Within PBEsol, zinc-blende chromium monoantimonide is found to have a volume of 27 Å³/atom. Measurements on CrSb (P63/mmc) find a volume of 19.88 Å³/atom (diffraction).